Simulation summary

We ran HSE06@PBE on the (010) surface of Ge2N2O (Cmc21) (5.8 Å film) and found that its computed smallest direct gap is 2.618 eV. When a CuScSi(10-10) slab (P-62m) (11.0 Å film) is calculated with PW91, the work function is 2.84 eV. When a sheet of 2H-WSSe (P63mc) (3 layers) is calculated with HSE06@PBE, the computed band gap is 0.87 eV. Measurements on WSSe (P3m1) find an optical gap of 1.84 eV (film, 1 layer, photoluminescence band centre). We ran rev-vdW-DF2 on a Cr_Pt center in PtTaSe4 (P-3m1) (1 in 4) and found that its density of states within about 0.4 eV of the Fermi level is 0.458 states/eV per atom, its spin polarisation near the Fermi level is 12.80 %, its net spin moment of the cell is 2.554 μB and its largest spin moment on one atom is 2.685 μB. We ran DFT (PBEsol) on a (100)-cut slab of AlNaSi (about 8 Å thick, with Mg for the outermost Al) and found that its mean distance to the nearest neighbour is 2.710 Å, its height between the outermost atoms is 6.647 Å and its distance from a replaced site to the nearest atom of the rest of the film is 2.598 Å. We ran DFT (PBEsol) on a Sc2O3(0001) slab (R-3c) (4.7 Å film) and found that its electron affinity is 1.45 eV. When NaInSeTe (C2/m) is calculated with DFT (PBEsol), the shortest distance between two atoms is 2.621 Å. We ran r2SCAN meta-GGA on GeSi3C3Sn (P3m1) and found that its density of states within about 0.4 eV of the Fermi level is 0.124 states/eV per atom. When tetragonal CrB (I41/amd) is calculated with revPBE, the energy of formation is -0.53 eV per atom. As measured, CrB (orthorhombic, Cmcm) has a formation enthalpy of -78.9 kJ/mol (298 K). When a La_Ba center in perovskite SnBaO3 (1 in 8) is calculated with DFT (PBEsol) (remark: doubtful), the substitution energy is -0.81 eV. When the (11-20) surface of L11 NiCu (R-3m) (4.9 Å film) is calculated with DFT (PBEsol) (remark: doubtful), the net moment is 0.19 μB per atom. We ran PET-OMAD-S+D3(BJ) (machine-learned potential) on Te2Se (C2) and found that its volume is 26.8 Å³ per atom. We ran r2SCAN meta-GGA on an AuCu3-type In3Y(111) slab (10.7 Å film) (remark: doubtful) and found that its density of states within about 0.2 eV of the Fermi level is 0.467 states/eV per atom. When the (100) surface of SnSb (I-4m2) (5.9 Å film) is calculated with DFT (PBEsol), the surface energy is 0.32 J/m². When a two-dimensional (2D) nanosheet of TiSTe (P3m1) (3 layers) is calculated with DFT-LDA (remark: doubtful), the work function is 5.42 eV. We ran DFT-LDA on an As_Sn center (site 2 of 4) in Sn4Ni4AuAg (Pm) (12.5% As) and found that its density of states within about 0.4 eV of the Fermi level is 0.381 states/eV per atom. When TiHfO4 (P2_12_12) is calculated with PET-OMAD-S+D3(BJ) (machine-learned potential), the volume is 10.9 Å³ per atom. When C (R-3m) is calculated with HSE06 hybrid DFT, the computed gap between filled and empty levels is 0.052 eV. We ran DFT (PBE) on β-FeB and found that its density of states within about 0.2 eV of the Fermi level is 0.797 states/eV per atom, its spin polarisation near the Fermi level is -68.77 % and its largest spin moment on one atom is 1.241 μB. In the lab, FeB (Pnma) shows an ordered moment of 1.1 μB (for Fe, 4 K, magnetisation). When Sb substituting for Si in alpha-cristobalite SiO2 (P43212) (1 in 8) is calculated with PET-OMat-S (machine-learned potential), the substitution energy is 5.99 eV. When BiNaS2 (R-3m) is calculated with DFT (PBEsol), the computed widest gap near the Fermi level is 1.387 eV and the computed gap between filled and empty levels is 1.387 eV. When BiNaS2 (alloy, Fm-3m) is measured, the band gap is 1.4 eV (nanostructure, optical absorption). When an Al_Si center (site 4 of 5) in Ti4GeSi7 (C2) (4.76% Al) is calculated with DFT (PBEsol), the density of states within about 0.4 eV of the Fermi level is 0.377 states/eV per atom. When a two-dimensional (2D) nanosheet of Co2I3Cl is calculated with optB86b-vdW, the density of states within about 0.4 eV of the Fermi level is 1.080 states/eV per atom, the spin polarisation near the Fermi level is -49.07 % and the largest spin moment on one atom is 2.341 μB. When CoNiSi (F-43m) is calculated with DFT (PBE), the net moment is 0.45 μB per atom.